* ZnMg7Si4 in P-43m: HSE06 (remark: without LO-TO splitting) maximum zone-center phonon frequency (no LO-TO splitting) 338 cm⁻¹
* AgMo4 in I4/m: PET-OMat-S (machine-learned potential) cell volume per atom 16.2 Å^3/atom
* HfZn7 in Fm-3m: OFR2 D(E) averaged from about 0.2 eV below to about 0.2 eV above EF 0.576 states/eV per atom
* 3R-CuScO2, [0001] axis strained by -3.6%, remaining dimensions unchanged: r²SCAN mean nearest-neighbor separation 1.861 angstrom, d_min(Sc–first shell) 2.096 angstrom, longest Sc bond length in the first coordination shell 2.096 angstrom
* HgCdS2 in I-42d: r²SCAN ρ 6.091 g/cm^3, mean nearest-neighbor separation 2.550 angstrom, a-axis length 5.897 angstrom, lattice parameter c 11.83 angstrom, average distance d_avg from S to the 4 nearest atoms 2.556 angstrom
* Al2Si2S3O3 in P1: HSE06 ρ 2.943 g/cm^3, mean nearest-neighbor separation 1.855 angstrom, a-axis length 5.236 angstrom, cell length b 5.259 angstrom, lattice parameter c 6.054 angstrom, mean shortest distance from O to any other atom 1.672 angstrom
* Cu3SbS4 in P-43m, in the Cu3AsS4 lattice: r²SCAN mean nearest-neighbor separation 2.258 angstrom, average nearest-neighbor distance at the 4-coordinate Sb site 2.410 angstrom
* spinel V2MgO4, ε_biax = +1% in the (001) plane: PBEsol+SOC (remark: not the ground state) D(E) averaged from about 0.4 eV below to about 0.4 eV above EF 0.638 states/eV per atom, maximum local spin moment 1.749 Bohr magnetons, largest magnitude of the atomic orbital moment μL 0.040 Bohr magnetons [lab value: V2MgO4 (Fd-3m): ordered moment = 0.47 μB (for V, the component along c, at a low temperature, by neutron diffraction, on a single crystal)]
* InGa2B2As5 in R3m, at 3 GPa: PBEsol lowest zone-centre optic mode frequency (negative when imaginary) 26.26 cm⁻¹
* NbP2 in C2/m: HISS+SOC calculated band gap Eg 0.00 eV
* SnSrAs in Cmcm: PET-OMat-S (machine-learned potential) bulk modulus 30 GPa
* Mg2Si in Fm-3m, -2% biaxial strain in the (111) plane: N12 lowest zone-centre optic mode frequency (negative when imaginary) 287.5 cm⁻¹
* KCsSe in R-3m: HISS calculated min. direct gap 3.275 eV
* W2HgZn3O8 in P1, uniaxially strained by -1.2% along [001]: PBEsol lowest zone-centre optic mode frequency (negative when imaginary) 34.03 cm⁻¹, relative permittivity εr (electronic contribution, averaged over directions) 7.285, n∞ (orientational average) 2.699
* IrCoLuGe2 in I-4m2, biaxially strained by +1.5% in the (001) plane, cell otherwise fixed: PBEsol D(E) averaged from about 0.2 eV below to about 0.2 eV above EF 0.495 states/eV per atom, elastic strain energy 7.754 meV per atom, mean in-plane stress σ∥ (positive = tensile) 4.905 GPa
* In2Cu2Co in P3m1, pressurized to 4 GPa: HSE06 (remark: doubtful) degree of spin polarisation around EF -27.95 %, maximum local spin moment 2.009 Bohr magnetons
* Zn3PtY3Si2 in P-62m: PBEsol D(E) averaged from about 0.2 eV below to about 0.2 eV above EF 0.429 states/eV per atom, modulus of rigidity (Hill average) 54.59 GPa, modulus of elasticity (Hill average) 138.4 GPa, single-crystal elastic constant C11 152.1 GPa, single-crystal elastic constant C12 43.00 GPa, single-crystal elastic constant C13 91.84 GPa
* KRb3Se2 in P-4m2, in the Rb3KS2 lattice: HSEsol calculated min. direct gap 2.859 eV
* HgK2SiS3Se in Cm: r²SCAN formation energy from the elements -0.94 eV atom⁻¹
* TiSHBr in R3m: rVV10 cell volume per atom 16.1 Å^3/atom
* hexagonal La2O3 in P-3m1: r²SCAN (remark: without LO-TO splitting) maximum zone-center phonon frequency (no LO-TO splitting) 442 cm⁻¹ [lab value: highest zone-centre phonon = 408 cm⁻¹ (single crystal, Raman spectroscopy)]
* Lu2C3N6 in C2/m: r²SCAN bulk modulus 120 GPa
* CrB-type ScSi, uniaxially strained by -2% along [010]: HSE06 (remark: without LO-TO splitting) maximum zone-center phonon frequency (no LO-TO splitting) 409 cm⁻¹
* InTi2Hf in P4/mmm: optB88-vdW (remark: doubtful) mean Fermi speed 2.143 10⁵ m/s